| formula | symmetry | experiment | functional | result |
|---|---|---|---|---|
| Rh2NiFe | P4/mmm | - | r2SCAN+SOC | magnetocrystalline anisotropy energy per unit volume 1.19 MJ/m³; anisotropy energy E_ani 0.19 meV per magnetic atom; μ₀H_a 2.4 T; magnetic hardness parameter √(K/(μ₀M_s²)) 0.97; theoretical (BH)_max 314 kJ/m³ |
| MoFeO4F | P4/nmm | - | r2SCAN+SOC | magnetocrystalline anisotropy energy per unit volume -0.24 MJ/m³; anisotropy energy E_ani -0.14 meV per magnetic atom |
| VPd4Pt3 | Immm | - | r2SCAN+SOC | magnetocrystalline anisotropy energy per unit volume 0.18 MJ/m³; anisotropy energy E_ani 0.13 meV per magnetic atom |
| GaFe14Ti | Cmmm | - | r2SCAN+SOC | magnetocrystalline anisotropy energy per unit volume 0.056 MJ/m³; anisotropy energy E_ani 0.0048 meV per magnetic atom |
| RhMgCa2O6 | C2/m | - | r2SCAN+SOC | magnetocrystalline anisotropy energy per unit volume 0.36 MJ/m³; anisotropy energy E_ani 0.26 meV per magnetic atom |
| Zr2Ta3Fe | R-3m | - | r2SCAN+SOC | magnetocrystalline anisotropy energy per unit volume 1.00 MJ/m³; anisotropy energy E_ani 0.70 meV per magnetic atom |
| Pt4PdRh | Fddd | - | r2SCAN+SOC | magnetocrystalline anisotropy energy per unit volume 0.39 MJ/m³; anisotropy energy E_ani 0.22 meV per magnetic atom |
| Ti2VAl2 | Amm2 | - | r2SCAN+SOC | magnetocrystalline anisotropy energy per unit volume 0.016 MJ/m³; anisotropy energy E_ani 0.0079 meV per magnetic atom |
| ZnPt2Ni | Cmmm | - | r2SCAN+SOC | magnetocrystalline anisotropy energy per unit volume 0.93 MJ/m³; anisotropy energy E_ani 0.32 meV per magnetic atom |
| V6BaSe8 | R-3 | - | r2SCAN+SOC | magnetocrystalline anisotropy energy per unit volume 0.47 MJ/m³; anisotropy energy E_ani 0.16 meV per magnetic atom |
| Ni4PdCu | C2/m | - | r2SCAN+SOC | magnetocrystalline anisotropy energy per unit volume 0.67 MJ/m³; anisotropy energy E_ani 0.072 meV per magnetic atom; μ₀H_a 3.2 T; magnetic hardness parameter √(K/(μ₀M_s²)) 1.74; theoretical (BH)_max 55 kJ/m³ |
| Mn2Ra3O8 | R-3m | - | r2SCAN+SOC | magnetocrystalline anisotropy energy per unit volume -0.038 MJ/m³; anisotropy energy E_ani -0.026 meV per magnetic atom |
| CrVB3 | Cmcm | - | r2SCAN+SOC | magnetocrystalline anisotropy energy per unit volume 0.0037 MJ/m³; anisotropy energy E_ani 0.0009 meV per magnetic atom |
| Pd6Fe2Ge | Fmmm | - | r2SCAN+SOC | magnetocrystalline anisotropy energy per unit volume 0.48 MJ/m³; anisotropy energy E_ani 0.20 meV per magnetic atom; μ₀H_a 1.7 T; magnetic hardness parameter √(K/(μ₀M_s²)) 1.12; theoretical (BH)_max 97 kJ/m³ |
| Ni2Se3 | P-31c | - | r2SCAN+SOC | magnetocrystalline anisotropy energy per unit volume 0.12 MJ/m³; anisotropy energy E_ani 0.032 meV per magnetic atom |
| CuNi14Co | Amm2 | - | r2SCAN+SOC | magnetocrystalline anisotropy energy per unit volume 0.025 MJ/m³; anisotropy energy E_ani 0.0018 meV per magnetic atom |
| Sc3MnAl3Sn2 | P-62m | - | r2SCAN+SOC | magnetocrystalline anisotropy energy per unit volume 0.039 MJ/m³; anisotropy energy E_ani 0.042 meV per magnetic atom |
| RuFe3V4 | P4/mmm | - | r2SCAN+SOC | magnetocrystalline anisotropy energy per unit volume -0.072 MJ/m³; anisotropy energy E_ani -0.0065 meV per magnetic atom |
| InNi6Mn | P4/mmm | - | r2SCAN+SOC | magnetocrystalline anisotropy energy per unit volume -0.017 MJ/m³; anisotropy energy E_ani -0.0017 meV per magnetic atom |
| ZnRhFeTa | F-43m | - | r2SCAN+SOC | magnetocrystalline anisotropy energy per unit volume -0.87 MJ/m³; anisotropy energy E_ani -0.30 meV per magnetic atom |
| C10H8MnO6 | C2/c | - | r2SCAN+SOC | magnetocrystalline anisotropy energy per unit volume 0.0063 MJ/m³; anisotropy energy E_ani 0.010 meV per magnetic atom |
| CuCoFe2N | P4/mmm | - | r2SCAN+SOC | magnetocrystalline anisotropy energy per unit volume 1.31 MJ/m³; anisotropy energy E_ani 0.15 meV per magnetic atom; μ₀H_a 2.2 T; magnetic hardness parameter √(K/(μ₀M_s²)) 0.85 |
| Pd3Ni4Co | I4/mmm | - | r2SCAN+SOC | magnetocrystalline anisotropy energy per unit volume -0.23 MJ/m³; anisotropy energy E_ani -0.029 meV per magnetic atom |
| Fe5B2P | I4/mcm | magnetic anisotropy constant = 0.38 MJ/m³ (at room temperature, on a single crystal) | r2SCAN+SOC | magnetocrystalline anisotropy energy per unit volume -0.073 MJ/m³; anisotropy energy E_ani -0.0071 meV per magnetic atom |
| AlGaNi2Fe2Mn2 | P-4m2 | - | r2SCAN+SOC | magnetocrystalline anisotropy energy per unit volume 0.084 MJ/m³; anisotropy energy E_ani 0.010 meV per magnetic atom; μ₀H_a 0.27 T; magnetic hardness parameter √(K/(μ₀M_s²)) 0.42; theoretical (BH)_max 108 kJ/m³ |
| FeScBC | P4/nmm | - | r2SCAN+SOC | magnetocrystalline anisotropy energy per unit volume -0.52 MJ/m³; anisotropy energy E_ani -0.14 meV per magnetic atom |
| WCo | P63/mmc | - | r2SCAN+SOC | magnetocrystalline anisotropy energy per unit volume -1.19 MJ/m³; anisotropy energy E_ani -0.19 meV per magnetic atom |
| Ru3MnZr4 | P4/mmm | - | r2SCAN+SOC | magnetocrystalline anisotropy energy per unit volume -0.19 MJ/m³; anisotropy energy E_ani -0.16 meV per magnetic atom |
| AlPd6Fe | Cmmm | - | r2SCAN+SOC | magnetocrystalline anisotropy energy per unit volume 0.018 MJ/m³; anisotropy energy E_ani 0.013 meV per magnetic atom |
| RhCoV | Cm | - | r2SCAN+SOC | magnetocrystalline anisotropy energy per unit volume 0.0089 MJ/m³; anisotropy energy E_ani 0.0010 meV per magnetic atom |
| Mo3Fe8Ir | P3m1 | - | r2SCAN+SOC | magnetocrystalline anisotropy energy per unit volume -3.87 MJ/m³; anisotropy energy E_ani -0.46 meV per magnetic atom |
| Na6TiI8 | R-3m | - | r2SCAN+SOC | magnetocrystalline anisotropy energy per unit volume -0.061 MJ/m³; anisotropy energy E_ani -0.19 meV per magnetic atom |